First-principles data

[r2SCAN] hexagonal In₂BiRbO₆ in #176: density = 5.45 g/cm³, energy above competing phases = 37 meV/atom, cohesive energy = 4.01 eV/atom
[r2SCAN] alpha-MoB₂ in #191: bulk modulus = 314 GPa; vs expt.: bulk modulus 317 GPa (powder, synchrotron XRD in a diamond anvil cell to 32.1 GPa)
[LDA] trigonal Be₅ZnN₄ in #156, compare: mixture: theoretical band gap in LDA = 2.59 eV
[r2SCAN+U] monoclinic MnCa₂SbO₆ in #11: net magnetic moment = 0.0 μB/atom
[r2SCAN] monoclinic ZrNa₂S₃ in #12: volume = 21 Å³/atom
[r2SCAN] hexagonal Sn₂FeZr₆ in #189, spin-unpolarized: formation energy = -0.4 eV/atom
[HSE06] monoclinic CrFe₃O₆ in #5: band gap by HSE06 = 2.38 eV
[r2SCAN] ZrVSe4 in P2/m (remark: the magnetic order is undecided): largest atomic moment = 1.38 μB, magnetisation = 0.09 T, size of the spin polarisation at Fermi level = 57 %, lead of parallel spins over the best other order = 2 meV per magnetic atom
[HSE06] orthorhombic FeTlSe₂ in #22: theoretical least direct gap = 1.58 eV
[PBE] tetragonal AlCsS₂ in #93: net magnetic moment = 0.0 μB/atom
[r2SCAN+U] Al2CrMoO6 in R3: net magnetic moment = 0.0 μB/atom
[r2SCAN] ScCoBe4 in Cmmm: shear modulus = 84 GPa, Young's modulus = 205 GPa
[PBE] FeHfO3 in R-3: density = 7.89 g/cm³, energy above competing phases = 204 meV/atom, cohesive energy = 6.45 eV/atom, states at Fermi level = 0.25 per eV per atom
[HSEsol] trigonal GaLuN₂ in #156: formation energy = -1.1 eV/atom
[HSE06] tetragonal AlInCdTe₄ in #82: theoretical least direct gap = 2.18 eV, density = 5.27 g/cm³, energy above competing phases = -1 meV/atom
[r2SCAN] tetragonal AlZr₂Hf in #123: volume = 21 Å³/atom
[r2SCAN+rVV10] Cs2HfBr6 in P63mc: density = 4.94 g/cm³, energy above competing phases = 8 meV/atom, cohesive energy = 3.82 eV/atom
[r2SCAN] HfInB in P-6m2: density = 10.17 g/cm³, cohesive energy = 5.60 eV/atom, states at Fermi level = 0.41 per eV per atom
[r2SCAN+U] rhombohedral MnPbF₆ in #148: formation energy = -2.6 eV/atom
[HSE06] SrBe2P2 in I4/mmm: theoretical least direct gap = 1.49 eV
[r2SCAN+U fit to orders, Monte Carlo] La2CoMnO6 in P21/c, transition: Curie: Curie temperature by the fit to orders = 269 K; vs expt.: Curie temperature 225 K (roughly)
[r2SCAN+U] cubic MoKCs₂F₆ in #225 (remark: the magnetic order is undecided): net magnetic moment = 0.3 μB/atom
[HSE06, on the structure from r2SCAN+rVV10] tetragonal SrCsTeCl in #129: electronic permittivity in HSE06 = 3.71
[r2SCAN] cubic PuBa₂LiO₆ in #225: volume = 15 Å³/atom